| crystal | symmetry | functional | remark | B/G ratio | longitudinal acoustic velocity [km s⁻¹] | transverse sound velocity [km s⁻¹] | average sound velocity [km s⁻¹] | T_Debye [K] | minimum phonon thermal conductivity [W/mK] | experimental value |
|---|---|---|---|---|---|---|---|---|---|---|
| orthorhombic Ga3Ca7N2 | Cmmm | r2SCAN | metallic, and in good metals electrons carry most of the heat | 1.38 | 5.57 | 3.38 | 3.73 | 390 | 0.85 | - |
| LiNbO3-type MgTiO3 | R3c | r2SCAN | - | 1.96 | 8.68 | 4.79 | 5.33 | 732 | 2.2 | MgTiO3 (R-3): Debye temperature 687 K (from elastic constants, from the density and sound velocities measured by Liebermann); MgTiO3 (ilmenite structure, R-3): longitudinal speed of sound 8.38 km/s (polycrystal), transverse speed of sound 4.49 km/s (polycrystal) |
| hexagonal BiAgCa | P63mc | r2SCAN+rVV10 | - | 1.86 | 3.45 | 1.93 | 2.15 | 216 | 0.46 | Debye temperature 185 K (single crystal, calorimetric, low-temperature Cp/T fit with T^3 and T^5 terms) |
| tetragonal SnGa3Pt4Sr2 | P-4m2 | r2SCAN | metallic, and in good metals electrons carry most of the heat | 5.74 | 3.52 | 1.32 | 1.50 | 163 | 0.46 | - |
| tetragonal Cr4W5V | P4/mmm | r2SCAN | metallic, and in good metals electrons carry most of the heat | 2.23 | 5.74 | 3.04 | 3.40 | 421 | 1.1 | - |
| monoclinic CuAsP | P21/c | r2SCAN | - | 1.72 | 5.40 | 3.09 | 3.44 | 392 | 0.95 | - |
| tetragonal CoZn2O4 | P4122 | r2SCAN+U | - | 2.68 | 6.82 | 3.41 | 3.82 | 527 | 1.6 | - |
| monoclinic RuW2Ta8 | C2/m | r2SCAN | metallic, and in good metals electrons carry most of the heat | 2.99 | 4.46 | 2.15 | 2.41 | 279 | 0.73 | - |
| hexagonal RuCr3Nb2 | P63/mmc | r2SCAN | metallic, and in good metals electrons carry most of the heat | 2.21 | 5.53 | 2.94 | 3.29 | 401 | 1.1 | - |
| rhombohedral CeRbTeSe | R3m | r2SCAN+rVV10 | - | 1.72 | 3.41 | 1.95 | 2.17 | 195 | 0.37 | - |
| MgSb2O2(PO4)2 | P1 | r2SCAN | - | 1.99 | 4.85 | 2.66 | 2.97 | 366 | 0.97 | - |
| rhombohedral IrMg3O6 | R-3 | r2SCAN | - | 2.08 | 6.54 | 3.54 | 3.95 | 532 | 1.5 | - |
| tetragonal GaTaMn2 | P4/mmm | r2SCAN | metallic, and in good metals electrons carry most of the heat | 1.92 | 4.69 | 2.60 | 2.90 | 355 | 0.93 | - |
| tetragonal LaBaF5 | P4/mmm | r2SCAN | - | 2.18 | 4.91 | 2.62 | 2.93 | 349 | 0.91 | - |
| C7H18N2O6 | P21 | r2SCAN+rVV10 | - | 3.71 | 4.34 | 1.93 | 2.18 | 322 | 1.1 | - |
| cubic PbCs2Cl6 | Fm-3m | r2SCAN+rVV10 | - | 1.83 | 2.56 | 1.44 | 1.60 | 152 | 0.31 | - |
| cubic InNi6Y12 | Im-3 | r2SCAN | metallic, and in good metals electrons carry most of the heat | 2.03 | 4.24 | 2.31 | 2.58 | 265 | 0.59 | - |
| chalcopyrite ZnGeAs2 | I-42d | r2SCAN | - | 1.59 | 4.92 | 2.88 | 3.19 | 337 | 0.75 | transverse speed of sound 2.73 km/s, Debye temperature 263 K (from elastic constants) |
| monoclinic SrKB5O9 | P21/c | r2SCAN | - | 1.88 | 5.38 | 3.00 | 3.34 | 437 | 1.2 | - |
| rhombohedral Ga2Au4MgY | R-3m | r2SCAN | metallic, and in good metals electrons carry most of the heat | 4.03 | 3.33 | 1.44 | 1.63 | 182 | 0.49 | - |
| tetragonal Mn2Ca2Si2C | I4/mmm | r2SCAN+rVV10 | metallic, and in good metals electrons carry most of the heat | 1.31 | 6.42 | 3.95 | 4.36 | 502 | 1.2 | - |
| tetragonal Al4ZnAu3Y2 | P-4m2 | r2SCAN | metallic, and in good metals electrons carry most of the heat | 2.62 | 4.45 | 2.24 | 2.51 | 279 | 0.69 | - |
| NiGa2 | Fm-3m | r2SCAN | metallic, and in good metals electrons carry most of the heat | 2.79 | 4.96 | 2.44 | 2.74 | 332 | 0.91 | - |
| rhombohedral TmNaS2 | R-3m | r2SCAN | - | 1.46 | 4.54 | 2.72 | 3.01 | 320 | 0.71 | - |
| CaSc2Ag3 | P4/mmm | r2SCAN | metallic, and in good metals electrons carry most of the heat | 2.40 | 4.23 | 2.19 | 2.45 | 263 | 0.62 | - |
| SnIrTe | P21 | r2SCAN | - | 1.61 | 4.46 | 2.60 | 2.89 | 303 | 0.67 | - |
| orthorhombic Ta2ZrSi | Cmcm | r2SCAN | metallic, and in good metals electrons carry most of the heat | 1.96 | 5.20 | 2.87 | 3.20 | 362 | 0.88 | - |
| Hf3ZrSb2P2 | P3m1 | r2SCAN | metallic, and in good metals electrons carry most of the heat | 1.68 | 4.93 | 2.84 | 3.15 | 342 | 0.78 | - |
| V5W2Cr2 | P-1 | r2SCAN | metallic, and in good metals electrons carry most of the heat | 2.30 | 5.24 | 2.75 | 3.07 | 383 | 1.0 | - |
| hexagonal IrRhTi | P63/mmc | r2SCAN | metallic, and in good metals electrons carry most of the heat | 2.71 | 5.42 | 2.69 | 3.02 | 371 | 1.0 | - |
| tetragonal NdB4 | P4/mbm | r2SCAN | metallic, and in good metals electrons carry most of the heat | 1.12 | 8.27 | 5.27 | 5.80 | 781 | 2.1 | - |
| hexagonal Co3NbB2 | P6/mmm | r2SCAN | metallic, and in good metals electrons carry most of the heat | 1.66 | 7.97 | 4.61 | 5.12 | 714 | 2.1 | - |